{"compound": "tetragonal strontium titanium oxide", "system": "(001)-plane biaxial strain: +0.75%", "experimental value": "unstrained SrTiO3 (cubic perovskite, Pm-3m): highest zone-centre phonon 546 cm⁻¹ (earlier experimental reports)", "method": "PET-OMat-S (machine-learned potential)", "remark": "without LO-TO splitting", "highest zone-center phonon frequency [cm⁻¹]": 787}